According to PET-OMat-S (machine-learned potential), BaB$_6$ (space group No. 221) has a lowest optical phonon at the zone centre (negative if imaginary) of 179.0 cm⁻¹.
At the DFT-PBE level, CaSrZr$_2$O$_6$ (space group No. 123) shows a calculated band gap of 3.27 eV.
According to DFT-PBE, fcc Fe (remark: not the ground state) has an elastic Debye temperature of 596.0 K. Measurements on Fe (phase not stated) find a Debye temperature of 470 K (low-temperature limit, approximate).
At the GW (G0W0 from PBE) level, ordered Hf$_{0.5}$Zr$_{0.5}$O$_2$ (space group No. 115) shows a calculated smallest direct gap of 6.005 eV.
At the DFT-PBE level, double perovskite Ba$_2$YTaO$_6$ (space group No. 225) (uniaxially strained by +2% along [110]) (remark: doubtful) shows a static dielectric constant of 71.5. As measured, unstrained Ba2YTaO6 (Fm-3m) has a static permittivity of 37.3 (ceramic, microwave frequency).
According to PET-MAD-S 1.6 (machine-learned potential), CsCl-type RuAl has a shear modulus (Hill average) of 107.9 GPa, a Young's modulus (Hill average) of 274.4 GPa, an elastic constant C11 of 316.9 GPa, an elastic constant C12 of 141.8 GPa, an elastic constant C44 of 124.0 GPa and a Poisson's ratio (Hill average) of 0.272. In the lab, it shows a shear modulus of 106 GPa (polycrystal, experimental column of Table 8), a Young's modulus of 271 GPa (polycrystal, experimental column of Table 8) and a Poisson's ratio of 0.28 (polycrystal, experimental column of Table 8).
At the AM05 level, MgIn (space group No. 123) ((110)-plane biaxial strain: +2%) shows a lowest optical phonon at the zone centre (negative if imaginary) of 126.9 cm⁻¹.
At the DFT-r2SCAN level, Ba$_2$SnTiO$_6$ (space group No. 123) (6 GPa) shows a change in volume of -3.238 %.
According to PBEsol+U, PbCrO$_3$ (space group No. 221) (remark: not the ground state) has a density of states within about 0.2 eV of the Fermi level of 0.427 states/eV per atom, a spin polarisation near the Fermi level of 93.70 %, a shear modulus (Hill average) of 57.36 GPa, a Young's modulus (Hill average) of 155.9 GPa, an elastic constant C11 of 220.9 GPa and an elastic constant C12 of 166.4 GPa.
At the DFT-HSE06 level, Sc3InN4 (space group C2/m) shows a calculated band gap of 2.06 eV.
At the DFT-PBE level, Ru2Rh3Co3 (space group P3m1) shows a density of states within about 0.2 eV of the Fermi level of 1.224 states/eV per atom, a spin polarisation near the Fermi level of -22.45 % and a largest spin moment on one atom of 1.851 μB.
At the PET-OMat-S (machine-learned potential) level, B2 MgY (relaxed from the CsCl structure type) shows a volume of 27.4 Å³ per atom. When it is measured, the volume is 27.20 Å³/atom (diffraction).